Simulation summary

r2SCAN predicts that Sn2MnZr6 [P-62m] has an atomic volume of 21.5 Å^3/atom.
SCAN gives GaFe7N2 [P4/mmm] (remark: doubtful) an atomic volume of 10.9 Å^3/atom.
MACE-MPA-0 (machine-learned potential) predicts that Zn2Hg3S5 [I-4m2] has an atomic volume of 24.1 Å^3/atom.
HSE06 predicts that Rb3NbO4 [I-42m] (+3% biaxial strain in the (100) plane) has an atomic volume of 25.2 Å^3/atom.
MACE-MPA-0 (machine-learned potential) gives SiN2O7 [P63/m] an atomic volume of 10.2 Å^3/atom.
r2SCAN gives K2ZnCl2Br2 [I4/mmm] an atomic volume of 28.3 Å^3/atom.
PET-OMat-S (machine-learned potential) predicts that MoTi2HfC2N2 [C2] (Imm2 site ordering) has an atomic volume of 10.6 Å^3/atom.
Measurements on SnO2 (P42/mnm) find a volume of 11.92 Å³/atom (diffraction). r2SCAN predicts that fluorite-type SnO2 has an atomic volume of 10.9 Å^3/atom.